DFT results

formula; symmetry; system; measured; functional; remark; result
trigonal Ga₃As₂Sb; P3m1, #156; -; -; r2SCAN; without LO-TO splitting; highest phonon wavenumber at q = 0 (without LO–TO splitting) 260 1/cm
AlAsO4; I-4; -; -; HSE06; doubtful: two programs disagree under PBEsol; "mean NN distance 1.687 Å; distance from oxygen to the closest atom in its first coordination shell 1.675 Å"
rutile GeO₂; -; -2.25% (110) biaxial strain; unstrained GeO2 (rutile, P42/mnm): band gap 4.68 eV (10 K, optical absorption); optB88-vdW; -; theoretical direct band gap 1.117 eV
KLiCdS2; I-4m2; on the lattice of KLiZnS2; -; HSE06; -; "mean NN distance 2.661 Å; average nearest-neighbor distance at the 4-coordinate Cd site 2.493 Å"
Na2SnZrS4; P2/m; on the lattice of Na2SnZrSe4; -; PET-OMAD-S (machine-learned potential); without LO-TO splitting; highest phonon wavenumber at q = 0 (without LO–TO splitting) 277 1/cm
tetragonal FeSn₂; P4/mmm, #123; -; FeSn2 (I4/mcm): ordered moment 1.7 μB (for Fe, 5 K, magnetic structure in MAGNDATA); LAK; -; "DOS near EF (about ±0.4 eV) 0.284 states/eV per atom; spin polarization around the Fermi energy 17.80 %; highest spin magnetic moment among all atomic sites 2.445 μB"
tetragonal ordered Sn₀.₂Si₀.₈; I-4m2, #119; -; -; r2SCAN; -; volume per atom 22.7 Å^3/atom
trigonal ordered Mg₀.₂₅Zn₀.₇₅Te; P3m1, #156; -; -; r2SCAN; -; "frequency of the lowest Γ-point optical mode (negative values denote imaginary frequencies) 31.79 1/cm; directionally averaged lattice thermal conductivity κL at room temperature 11.01 W m⁻¹ K⁻¹; 300 K lattice thermal conductivity (LTC) transverse to the c axis 11.83 W m⁻¹ K⁻¹; lattice thermal conductivity (κxx + κyy + κzz)/3 at room temperature with one isotope per element 11.40 W m⁻¹ K⁻¹"
Sn3Si5; P-43m; -; -; MS1; -; theoretical energy gap 0.96 eV
cubic Sr₃SnSe₄; Pm-3m, #221; -; -; MS0; -; directionally averaged hole effective mass (harmonic mean) 0.060 mₑ
tetragonal MgNb₂Ni₃; P4/mmm, #123; -0.8% (001) biaxial strain; -; PBEsol+SOC; -; DOS near EF (about ±0.2 eV) 0.683 states/eV per atom
tetragonal Mg₃Ti₂Ru; P4/mmm, #123; using the Mg₃Sc₂Ru cell parameters; -; r2SCAN+SOC; -; DOS near EF (about ±0.2 eV) 0.992 states/eV per atom